Computed values

Within DFT-PBEsol, a neutral Sc-on-Ba antisite (site 1 of 2) in Ba3Sc2TaO9 (P-3m1) (30-atom cell, from the pure elements) is found to have a formation energy E_f of -1.77 eV. Within HSE12s, NbV₇B₈ (#5) is found to have a computed E_gap of 0.00 eV. A neutral O vacancy in GeO2 (I-42d) (24-atom cell) was studied in HSE06@PBE, where its computed largest spacing between adjacent energy levels near the Fermi level equals 5.297 eV and its computed E_LUMO − E_HOMO equals 5.297 eV. When undoped GeO2 (rutile, P42/mnm) is measured, the band gap is 4.68 eV (10 K, optical absorption). Within rev-vdW-DF2, zirconium incorporated on the tantalum sublattice (ZrTa) in TiTaCo₂Al₄ (#99) (substituted fraction x = 1/4) is found to have an electronic DOS in a window of about ±0.4 eV centered on the Fermi energy of 0.713 states/eV per atom. SiGe (#187) was studied in revPBE0, where its computed largest spacing between adjacent energy levels near the Fermi level equals 1.615 eV and its computed E_LUMO − E_HOMO equals 1.615 eV. Experiment gives Si0.5Ge0.5 (alloy, amorphous) an optical gap of 1.45 eV (film, hydrogenated a-Si,Ge:H, about 50 at.% Ge, glow discharge, Tauc plot). Within GFN1-xTB (tight binding), Al substituting for Si (site 1 of 4) in Ge2Si2C (Imm2) (1 in 20) is found to have an electronic DOS in a window of about ±0.4 eV centered on the Fermi energy of 0.154 states/eV per atom. Within r2SCAN+SOC, a neutral niobium monovacancy (VNb) (site 2 of 2) in TiNb₄WC₄ (#2) (30 atoms per supercell, pure elements as reference) (remark: doubtful: it includes the strain energy of another functional's geometry) is found to have a formation energy E_f of 4.16 eV. Within r2SCAN+SOC, WMo2Si6 (Fmmm) is found to have an electronic DOS in a window of about ±0.2 eV centered on the Fermi energy of 0.067 states/eV per atom. Within HSEsol, In₃N₂As (#156) is found to have an electronic DOS in a window of about ±0.4 eV centered on the Fermi energy of 0.101 states/eV per atom. Silver incorporated on the copper sublattice (AgCu) in Ca₂AuCu (#123) (substituted fraction x = 1/8) was studied in r2SCAN+SOC (remark: doubtful: it includes the strain energy of another functional's geometry), where its substitution energy E_sub equals -0.57 eV. Silicon incorporated on the gallium sublattice (SiGa) in Pt₃GaO₈ (#166) (substituted fraction x = 1/4) was studied in HSE06+D3(BJ), where its electronic DOS in a window of about ±0.4 eV centered on the Fermi energy equals 0.361 states/eV per atom. A (010) film of AgInTiS3 (about 8 Å thick (on the ordered crystal's own axes), with Hg for the outermost In) was studied in HISS (remark: doubtful: this k-mesh is coarse for a metal), where its workfunction equals 5.14 eV. Manganese incorporated on the cadmium sublattice (MnCd) in stannite Cu₂CdSnTe₄ (substituted fraction x = 1/4) was studied in DFT-r2SCAN, where its substitution energy E_sub equals -0.04 eV. Within rev-vdW-DF2, a neutral tin monovacancy (VSn) in Ti₆PtSn₂ (#189) (simulation box of 27 atoms) is found to have an electronic DOS in a window of about ±0.4 eV centered on the Fermi energy of 1.265 states/eV per atom. Within DFT-PBEsol, the (110) face of YSc₄ (#87) (5.2 Å thick film) is found to have an electronic DOS in a window of about ±0.2 eV centered on the Fermi energy of 2.551 states/eV per atom. Lithium incorporated on the copper sublattice (LiCu) in Zr₅CuSb₃ (#193) (substituted fraction x = 1/4) was studied in DFT-r2SCAN, where its electronic DOS in a window of about ±0.4 eV centered on the Fermi energy equals 0.572 states/eV per atom. Within DFT (LDA), the (010) face of Y₆C₂N (#12) (5.3 Å thick film) is found to have a workfunction of 2.28 eV. Antimony incorporated on the germanium sublattice (SbGe) (site 7 of 7) in SnSi₆Ge₇ (#8) (substituted fraction x = 1/21) was studied in DFT-HSE06, where its computed largest spacing between adjacent energy levels near the Fermi level equals 0.802 eV and its computed E_LUMO − E_HOMO equals 0.000 eV. Neutral tin on the strontium site (SnSr) in Sr₂HfSnO₆ (#14) (40 atoms per supercell, pure elements as reference) was studied in DFT-r2SCAN, where its formation energy E_f equals 5.15 eV. Within DFT-HSE06, the (100) face of CaPdBi (#62) (14.8 Å thick film) is found to have an electronic DOS in a window of about ±0.2 eV centered on the Fermi energy of 0.339 states/eV per atom. Within DFT-PBEsol, PuRh₃ (#166) (remark: doubtful: a missing or small moment may come from starting with too little spin, or none) is found to have an electronic DOS in a window of about ±0.4 eV centered on the Fermi energy of 3.475 states/eV per atom. Within DFT-r2SCAN, a neutral S vacancy (site 5 of 5) in Mg3Cd3S5Te (Cm) (36-atom cell, from the pure elements) is found to have a formation energy E_f of 3.77 eV. The (101̄0) face of TaIrCo (#194) (3.7 Å thick film) was studied in PBEsol+DMFT, where its largest long-lived d-shell local moment in the paramagnetic state equals 0.224 μ_B, its maximum equal-time d-shell moment equals 1.456 μ_B and its quasiparticle mass enhancement equals 1.229. Within DFT-PBEsol, the (100) face of ScNiAlN (#129) (5.0 Å thick film) is found to have a surface energy γ of 1.90 J m-2.